DFT results

1. MgZn3O4 (space group Amm2): WC calculated band gap 1.4 eV; vs experimental value: MgZn3O4 (alloy, P63mc): band gap 3.83 eV (film, optical absorption)